Calculated properties

In experiments on ZrGeO4 (I41/a), the highest zone-centre phonon is 802 cm⁻¹ (powder, Raman spectroscopy). We ran MACE-MPA-0+D3(BJ) (machine-learned potential) on zirconium germanate (I$\bar{4}$m2) (remark: without LO-TO splitting) and found that its top optical phonon is 697 cm⁻¹.